{"formula": "rhombohedral CsCd(NO2)3", "sg": "R3", "xc": "HSE06", "net magnetic moment μ [μB per atom]": 0.00}
{"formula": "monoclinic Ca(OH)2", "sg": "C2/c", "measured": "Ca(OH)2 (phase not stated): density = 2.24 g/cm³ (hexagonal)", "xc": "HSE06", "calculated direct gap Eg^dir [eV]": 6.20, "mass per unit volume [g cm⁻³]": 2.50, "ΔE vs. competing phases [meV per atom]": 36}
{"formula": "tetragonal Mn5Ir4Pd", "sg": "P4/mmm", "xc": "GGA-PBE", "volume per atom [Å³ per atom]": 13.6}
{"formula": "hexagonal Nb2Fe3Si", "sg": "P63/mmc", "case": "double counting: fixed, kelvin: 600", "xc": "PBEsol+DMFT at 600 K with a fixed double counting", "relative DMFT spectral weight of the magnetic ions at the poorer gap edge (taken as 0 for no gap or a gap set by a wide band) [%]": 0.0}
{"formula": "monoclinic CoBC4N4", "sg": "C2/c", "xc": "GGA-PBEsol", "net magnetic moment μ [μB per atom]": 0.00}
{"formula": "triclinic OsRhSb5Se", "sg": "P1", "xc": "r2SCAN+rVV10", "formation enthalpy [eV atom⁻¹]": -0.28}
{"formula": "monoclinic Ca2GaTaO6", "sg": "P21/c", "xc": "HSE06", "calculated band-gap energy [eV]": 6.08}
{"formula": "trigonal LaCuZnAs2", "sg": "P3m1", "xc": "GGA-PBE", "net magnetic moment μ [μB per atom]": 0.00}
{"formula": "LaBiOS2", "sg": "P4/nmm", "xc": "optB86b-vdW", "formation enthalpy [eV atom⁻¹]": -1.88}
{"formula": "paraelectric LiNbO3", "sg": "R-3c", "measured": "LiNbO3 (trigonal, R3c): band gap = 4.2 eV (single crystal)", "xc": "HSE06", "calculated band-gap energy [eV]": 3.99}
{"formula": "skutterudite LaOs4P12", "xc": "GGA-PBE", "formation enthalpy [eV atom⁻¹]": -0.64}
{"formula": "β′-AgZn", "sg": "Pm-3m", "measured": "volume = 15.72 Å³/atom (diffraction)", "xc": "r²SCAN", "volume per atom [Å³ per atom]": 15.5}
{"formula": "orthorhombic TbMnCrO6", "sg": "Cmcm", "xc": "r2SCAN+U", "volume per atom [Å³ per atom]": 11.2}
{"formula": "tetragonal Cu2CdHfTe4", "sg": "I-42m", "xc": "HSEsol", "calculated band-gap energy [eV]": 1.51}
{"formula": "rhombohedral Ni3Bi2S2", "sg": "R-3m", "xc": "r²SCAN", "formation enthalpy [eV atom⁻¹]": -0.12}
{"formula": "rhombohedral Li4Fe3CrO8", "sg": "R-3m", "case": "element: Fe", "xc": "r2SCAN+U+V", "mean Hubbard parameter U from r2SCAN linear-response calculations [eV]": 4.69, "average metal–ligand intersite Hubbard V from linear response (r2SCAN) [eV]": 0.75}